zinc-blende MnN / HSE (remark: without LO-TO splitting) / highest-frequency Γ mode without LO–TO splitting 512 1/cm
hcp Au [#194], +0.5% uniaxial strain along [11-20] / HSE (remark: doubtful: the k-mesh, or the interpolation on it, may be too coarse) / ΔE vs. the undeformed cell -0.584 meV per atom / uniaxial stress σ (positive in tension) -0.561 GPa
Ga₅Si [#189] / r²SCAN / heat of formation 0.28 eV per atom
As₄MgSi₂Zn [#82] / HSE12s / computed band-gap energy 1.78 eV
Pb2AlTaO6 [Pmm2] / HSE (remark: doubtful: it includes the strain energy of another functional's geometry) / heat of formation -2.27 eV per atom
HV₂ [#21] / PBEsol+DMFT / largest screened d-shell local moment in the paramagnetic phase 0.196 μ_B / max. d-shell μ_inst 1.872 μ_B / quasiparticle mass enhancement factor m*/mb 1.297
3R-AgGaO₂, -1% biaxial strain in the (0001) plane / r²SCAN / unit-cell parameter a 2.961 angstrom / length of lattice vector c 18.70 angstrom / mass density 7.352 g cm⁻³ / mean nearest-neighbor separation 2.017 angstrom / shortest bond length from Ga to its first coordination sphere 1.989 angstrom / longest Ga–neighbour distance in the first coordination sphere 1.989 angstrom; vs experimental value: unstrained AgGaO2 (3-layer polytype, R-3m): a = 2.991, c = 18.555 Å (powder XRD)
Mn4ZnAl [Cmmm] / r²SCAN / cell volume per atom 11.3 Å³/atom